{"compound": "orthorhombic ordered PdGe0.5Si0.5", "space_group": "#31", "system": "(100) surface plane, 6.9 Å thin film", "method": "GGA-PBE", "surface energy [J/m2]": 1.15}
{"compound": "YB6", "space_group": "Pm-3m", "method": "revTPSS", "density of states within about 0.4 eV of the Fermi level [states/eV per atom]": 0.119}
{"compound": "orthorhombic AgCuAl", "space_group": "#44", "system": "neutral Cu vacancy, supercell of 27 atoms", "method": "r2SCAN meta-GGA", "mean outward shift of the defect site's first shell of neighbours [Å]": -0.023, "largest shift of a host atom [Å]": 0.237}
{"compound": "orthorhombic Ta2O5", "space_group": "#59", "measured": "Ta2O5 (Pmmm): volume = 12.73 Å³/atom (diffraction)", "method": "GGA-PBE", "volume [Å³/atom]": 13.9}
{"compound": "orthorhombic MgCdZn4S4Se2", "space_group": "#21", "method": "GGA-PBE", "density [g/cm³]": 4.171, "mean distance to the nearest neighbour [Å]": 2.419, "lattice constant a [Å]": 5.652, "lattice constant b [Å]": 17.07, "lattice constant c [Å]": 5.648, "mean distance from Mg to its 4 nearest neighbours [Å]": 2.459}
{"compound": "hexagonal WS2", "space_group": "#194", "measured": "volume = 17.68 Å³/atom (diffraction)", "method": "PBE+D3(BJ)", "volume [Å³/atom]": 17.4}
{"compound": "monoclinic ordered HfGe0.5Si1.5N4", "space_group": "#8", "method": "GGA-PBEsol", "remark": "doubtful: the cell and its end members may not have kept one structure", "energy of mixing from Ge3Si3N8 and Hf3Si3N8 in the Imm2 structure [meV/atom]": 73.55}
{"compound": "hexagonal InS", "space_group": "#194", "measured": "InS (Pnnm): formation enthalpy = -138.1 kJ/mol, or -0.7157 eV/atom (298.15 K)", "method": "DFT-LDA", "remark": "doubtful: it includes the strain energy of another functional's geometry", "energy of formation [eV/atom]": -0.63}